First-principles data

When RuRh (P2/m, no. 10) is calculated with DFT-LDA, the mean density of states in a window of roughly ±0.2 eV centred on EF is 1.012 states/eV per atom.

We ran vdW-DF on WMoS2Se2 (P-6m2, no. 187) and found that its theoretical electronic band gap is 0.40 eV. Measurements on WMoS2Se2 (alloy, P63/mmc) find an optical gap of 1.74 eV (nanostructure, UV-Vis absorbance).

We ran GGA-PBEsol on CrMoN2 (P-3m1, no. 164) and found that its formation enthalpy is -0.62 eV/atom.

We ran MACE-MPA-0 (machine-learned potential) on K2WO4 (C2/m, no. 12) (P = 9 GPa) and found that its cell volume per atom is 15.1 A^3/atom. In the lab, K2WO4 (C2/m) at ambient pressure shows a volume of 18.36 Å³/atom (diffraction).